First-principles data

We ran PBEsol on Ti₃InN₄ (space group #221) and found that its volume is 10.2 Å^3/atom. When baddeleyite-type hafnium oxide (+0.75% biaxial strain in the (001) plane) is calculated with PBEsol, the volume is 11.4 Å^3/atom. In the lab, unstrained HfO2 (P21/c) shows a volume of 11.53 Å³/atom (diffraction). When Ba₃ZrTi₂O₉ (space group #123) is calculated with PBEsol, the volume is 13.3 Å^3/atom. We ran SevenNet-0 (machine-learned potential) on Bi₄N₃F₃ (space group #12) and found that its volume is 17.6 Å^3/atom.